formula & symmetry & case & method & remark & maximum zone-center phonon frequency (no LO-TO splitting) [cm-1] & experiment \\
\hline
C2SiTi & P3m1, trigonal & - & PBEsol & without LO-TO splitting & 721 & - \\
In5P4As & I-4m2 & - & PBEsol & without LO-TO splitting & 324 & - \\
GaInS2 & R3m & - & PBEsol & without LO-TO splitting & 230 & - \\
SrLa2S2F4 & I4/mmm & -0.5% biaxial strain in the (001) plane & r2SCAN & without LO-TO splitting & 382 & - \\
AlGaInSb3 & Cc, monoclinic & - & PBEsol & without LO-TO splitting & 309 & - \\
Ba4PoTe3 & Pm-3m, cubic & under biaxial strain of +2.4% in the (001) plane & PBEsol & without LO-TO splitting & 103 & - \\
Rh2FeSb & I4/mmm & - & HSE06 & without LO-TO splitting & 228 & - \\
BaBrClH & Pm, monoclinic & under biaxial strain of -1% in the (001) plane & r2SCAN & without LO-TO splitting & 4374 & - \\
AsGa3InNP2 & Pmm2, orthorhombic & under biaxial strain of -1.5% in the (001) plane & MACE-MPA-0 (machine-learned potential) & without LO-TO splitting & 463 & - \\
Cu4Ga2NiPt5 & C2/m, monoclinic & at 4 gigapascals & r2SCAN & without LO-TO splitting & 248 & - \\
TaGaAl2 & I4/mmm & - & PBEsol & without LO-TO splitting & 365 & - \\
Ga5InSe3Te3 & Cm, monoclinic & uniaxial strain ε = -1% along [010] & rVV10 & without LO-TO splitting & 269 & - \\
Cd3SeSnTe3 & P4/mmm, tetragonal & - & r2SCAN & without LO-TO splitting & 150 & - \\
La6LuScO2 & Fm-3m & -1% biaxial strain in the (001) plane & MACE-MPA-0 (machine-learned potential) & without LO-TO splitting & 283 & - \\
1T-palladium diselenide & P-3m1, trigonal & shear strain of +1.5% between the [0001] and [1-100] directions & LDA & without LO-TO splitting & 233 & unstrained PdSe2 (orthorhombic puckered pentagonal layered, Pbca): highest zone-centre phonon = 271.5 cm⁻¹ (300 K, Raman) \\
AlB2-type niobium diboride & P6/mmm, hexagonal & - & vdW-DF3-opt2 & without LO-TO splitting & 793 & - \\
AgCu2Zn & P4/mmm, tetragonal & - & HSE06 & doubtful: it relaxed to a cell whose proportions differ from the given one's by over 8%; without LO-TO splitting & 194 & - \\
AsCdSbSn & R3m, rhombohedral & uniaxial strain ε = +4.5% along [0001] & PET-OMat-S (machine-learned potential) & without LO-TO splitting & 200 & - \\
ordered Ge1.5Si1.5C & Pmm2, orthorhombic & - & HSE12s & without LO-TO splitting & 668 & - \\
BaPbTe2 & R-3m & - & PBEsol & without LO-TO splitting & 103 & - \\
NbW3 & Immm, orthorhombic & at 6 gigapascals & SevenNet-0 (machine-learned potential) & without LO-TO splitting & 196 & - \\
InPd & P6_3/mmc, hexagonal & in the InCu lattice & MACE-MPA-0 (machine-learned potential) & without LO-TO splitting & 313 & - \\
AgAuS & P2_1/m, monoclinic & under biaxial strain of +1% in the (100) plane & r2SCAN+D3(BJ) & without LO-TO splitting & 323 & - \\
Cr3Rh & Pm-3m, cubic & - & PBEsol & without LO-TO splitting & 315 & - \\
AlCuGaTi & Pmmm, orthorhombic & - & r2SCAN & without LO-TO splitting & 370 & - \\
lithium indium telluride & P-3m1, trigonal & uniaxial strain ε = +1.5% along [11-20] & HSE06 & without LO-TO splitting & 241 & - \\
anti-NiAs-type niobium mononitride & - & under biaxial strain of +0.5% in the (11-20) plane & r2SCAN & without LO-TO splitting & 656 & - \\
K2AlH5 & P4/mmm & - & PET-MAD-S 1.6+D3(BJ) (machine-learned potential) & without LO-TO splitting & 1552 & - \\
Sr2PbO4-type cadmium orthostannate & - & - & PBEsol & without LO-TO splitting & 587 & - \\
RuSnTiZn & I-4m2, tetragonal & - & PBEsol & without LO-TO splitting & 241 & - \\
Pb6SSe3Te2 & Pmm2, orthorhombic & - & SevenNet-0 (machine-learned potential) & without LO-TO splitting & 164 & - \\
STeTi & P-3m1, trigonal & under biaxial strain of -4.5% in the (0001) plane & r2SCAN+rVV10 & without LO-TO splitting & 407 & - \\